Within r2SCAN, Si₂CGe (Pmn2₁, No. 31) (remark: doubtful: the gap is so narrow that the bands may be crossed or inverted) is found to have a theoretical band gap of 0.1 eV.

Within PBE, the (001) surface of Co (Fd-3m) (4.3 Å film) is found to have a work function Φ of 4.3 eV. Experiment gives Co (P63/mmc) a work function of 5 eV (UPS).